We ran HSEsol on Mo2SeTe3 (P3m1) and found that its theoretical maximum gap around the Fermi energy is 1.010 eV and its theoretical energy of the lowest unoccupied state relative to the highest occupied state is 1.010 eV.

We ran HSEsol on Ga2InPAs2 (P3m1) and found that its theoretical maximum gap around the Fermi energy is 0.547 eV and its theoretical energy of the lowest unoccupied state relative to the highest occupied state is 0.547 eV.

We ran hybrid DFT (HSE06) on a substitutional Cl impurity at the S site in PtS2 (P-3m1) (biaxial ε∥ = -0.8% on (0001), doping level 1/18) and found that its theoretical maximum gap around the Fermi energy is 0.394 eV and its theoretical energy of the lowest unoccupied state relative to the highest occupied state is 0.000 eV. When undoped PtS2 (P-3m1) is measured, the band gap is 0.7 eV (powder, quoted from Hulliger).

When a substitutional In impurity at the Cd site (site 2 of 2) in Zn3Cd2MgO6 (Cm) (sublattice concentration 1/6) is calculated with DFT-PBE, the theoretical maximum gap around the Fermi energy is 0.432 eV and the theoretical energy of the lowest unoccupied state relative to the highest occupied state is 0.000 eV.

We ran r2SCAN+D3(BJ) on a neutral Sn monovacancy (site 2 of 2) in Sn3GeO8 (Immm) (24-atom supercell) and found that its theoretical maximum gap around the Fermi energy is 0.640 eV and its theoretical energy of the lowest unoccupied state relative to the highest occupied state is 0.000 eV.

When a neutral Zr vacancy in ZrTiS4 (P21/m) (24-atom cell) is calculated with DFT-PBEsol, the theoretical maximum gap around the Fermi energy is 0.614 eV and the theoretical energy of the lowest unoccupied state relative to the highest occupied state is 0.614 eV.

We ran PBEsol+D3 on a neutral In-on-Ga antisite in GaIn3TeSe3 (P3m1) (32-atom supercell) and found that its theoretical maximum gap around the Fermi energy is 0.247 eV and its theoretical energy of the lowest unoccupied state relative to the highest occupied state is 0.247 eV.

When InSc2N3 (P-3m1) (biaxial ε∥ = +3% in (0001) ∥ {111}_cubic) is calculated with DFT-PBEsol, the theoretical maximum gap around the Fermi energy is 1.034 eV and the theoretical energy of the lowest unoccupied state relative to the highest occupied state is 1.034 eV.